DFT results

With HSE06@PBE, we obtain for trigonal ordered AlSe0.75S0.25 (P3m1, No. 156) (+0.8% biaxial strain parallel to (0001)) a theoretical minimum direct band gap of 2.858 eV.
Calculations on hexagonal ordered Mo0.5W0.5S2 (P-6m2, No. 187) (under an applied pressure of 1 GPa) with optB88-vdW yield a theoretical minimum direct band gap of 1.603 eV. In the lab, Mo0.5W0.5S2 (alloy, 2H, P63/mmc) at ambient pressure shows a smallest direct gap of 1.94 eV (80 K, reflectance spectroscopy).
With HSE06, we obtain for monoclinic O2SnZn (Pm, No. 6) a theoretical minimum direct band gap of 1.293 eV.
With r2SCAN, we obtain for β-ClCs a theoretical minimum direct band gap of 5.505 eV. When ClCs (ClCs type, Pm-3m) is measured, the band gap is 8.3 eV (mostly low-temperature values).
Calculations on orthorhombic NbO5Ta (Pmc21, No. 26) (-1.5% biaxial strain parallel to (010)) with HSE06@PBE yield a theoretical minimum direct band gap of 4.740 eV.
With vdW-DF2, we obtain for CdZn3O4 (Amm2) (+1% biaxial strain in the (001) plane, other dimensions held) a theoretical minimum direct band gap of 0.353 eV. Experiment gives CdZn3O4 (alloy, P63mc) a band gap of 2.46 eV (film, near-band-edge luminescence).
Calculations on monoclinic ordered HfSnS3.5Se0.5 (Cm, No. 8) with HSE06 yield a theoretical minimum direct band gap of 1.029 eV.
With PW91, we obtain for rhombohedral ordered GeS0.4Se0.6 (R-3m, No. 166) (same cell size and shape as Sn5S2Se3) a theoretical minimum direct band gap of 0.493 eV.
With PBE0@PBE, we obtain for cotunnite (Cl2Pb) (Pnma, No. 62) (+0.75% biaxial strain parallel to (010)) a theoretical minimum direct band gap of 5.727 eV. When unstrained Cl2Pb (orthorhombic, Pnma) is measured, the band gap is 4.88 eV (298 K).
With GLLB-SC, we obtain for orthorhombic AlNbO4 (Imm2, No. 44) (+1% biaxial strain parallel to (001)) a theoretical minimum direct band gap of 6.347 eV.
Calculations on orthorhombic Pb3S2Se2Sn (Pmmm, No. 47) with revPBE (remark: doubtful: the gap is so narrow that the bands may be crossed or inverted) yield a theoretical minimum direct band gap of 0.123 eV.
With PBE0, we obtain for CdS (Fm-3m) (on the lattice of CaS) a theoretical minimum direct band gap of 2.359 eV. When unstrained CdS (wurtzite, P63mc) is measured, the band gap is 2.45 eV.
Calculations on ZrPtGe (F-43m) with HSE06 yield a theoretical minimum direct band gap of 2.510 eV.
Calculations on scheelite-type AgTcO4 (I41/a) with B3LYP yield a theoretical minimum direct band gap of 3.018 eV.
With HSE03, we obtain for VPO5 (C2/m) a theoretical minimum direct band gap of 3.315 eV.
Calculations on monoclinic MgO8Ta2Zr (Cm, No. 8) ((001) biaxial strain, ε_∥ = +3%, ε_⊥ = 0) with PBE yield a theoretical minimum direct band gap of 3.132 eV.
With HSE06@PBE, we obtain for α-BeI2 (Ibam) a theoretical minimum direct band gap of 4.838 eV.
With PBE, we obtain for rhombohedral perovskite KNbO3 (ε = +2% along [0001], all other strain components zero) a theoretical minimum direct band gap of 3.482 eV.
With HSE06@PBE, we obtain for rhombohedral O3PbSn (R32, No. 155) a theoretical minimum direct band gap of 2.548 eV. In experiments on O3PbSn (Fd-3m), the band gap is 2.8 eV (powder, UV-vis diffuse reflectance).
With PBE+D3, we obtain for triclinic Na4O4Si (P-1, No. 2) (-1% uniaxial deformation along [010]) a theoretical minimum direct band gap of 3.290 eV.
With PBE, we obtain for Y2ScAlO6 (P4/mmm) (on the lattice of La2ScAlO6) a theoretical minimum direct band gap of 2.414 eV.
With GW (G₀W₀@PBE), we obtain for NaNO3 (R32) a theoretical minimum direct band gap of 7.829 eV.
Calculations on rhombohedral F3LiMn (R-3, No. 148) with r2SCAN yield a theoretical minimum direct band gap of 3.821 eV.
With HSE06@PBE, we obtain for SnSi2O6 (C2) (-0.75% biaxial strain in the (001) plane) a theoretical minimum direct band gap of 5.438 eV.
Calculations on PF5 (P63/mmc) with HSE06@PBE yield a theoretical minimum direct band gap of 10.10 eV.
With RPBE, we obtain for trigonal LaLuO3 (P-3m1, No. 164) a theoretical minimum direct band gap of 3.226 eV. As measured, LaLuO3 (Pnma) has an optical gap of 5.6 eV (at an unstated temperature, on a single crystal).
Calculations on monoclinic ordered Ge0.75Si0.25O2 (P2/m, No. 10) (+1.6% biaxial strain parallel to (010)) with HSE06@PBE yield a theoretical minimum direct band gap of 3.805 eV.
Calculations on trigonal ordered Hf0.5Zr0.5SnS4 (P3m1, No. 156) with LDA yield a theoretical minimum direct band gap of 1.435 eV.
With rev-vdW-DF2, we obtain for monoclinic ordered Sn0.4Ge0.6Te (C2/m, No. 12) (+1% biaxial strain parallel to (001)) a theoretical minimum direct band gap of 0.418 eV.
With LDA, we obtain for Cu2PbGeS4 (I-4) (-2.4% biaxial strain in the (001) plane) a theoretical minimum direct band gap of 1.098 eV. Experimentally, unstrained Cu2PbGeS4 (P31) has a smallest direct gap of 1.78 eV (powder, diffuse reflectance).
Calculations on trigonal Mg3Se2Te (P3m1, No. 156) with PW91 yield a theoretical minimum direct band gap of 1.568 eV.
Calculations on orthorhombic GeO4Ti (Cmmm, No. 65) (under an applied pressure of 5 GPa) with GW (G₀W₀@PBE) yield a theoretical minimum direct band gap of 2.959 eV.